DFT results

Calculations on L12 ZrPt3 in Pm-3m with DFT-PBEsol yield a mean atomic volume of 15.9 Å³/atom. As measured, ZrPt3 (Pm-3m) has a volume of 15.88 Å³/atom (diffraction).
Calculations on RbMoSeO6 in P312 (+1% uniaxial strain along [11-20]) with OFR2 yield a mean atomic volume of 15.7 Å³/atom.
With DFT (r2SCAN), we obtain for MgTiN2 in R-3m (+1% isotropic strain within the (0001) plane) a mean atomic volume of 9.9 Å³/atom.
Calculations on VInPF6 in P3 with hybrid DFT (HSE06) yield a mean atomic volume of 23.6 Å³/atom.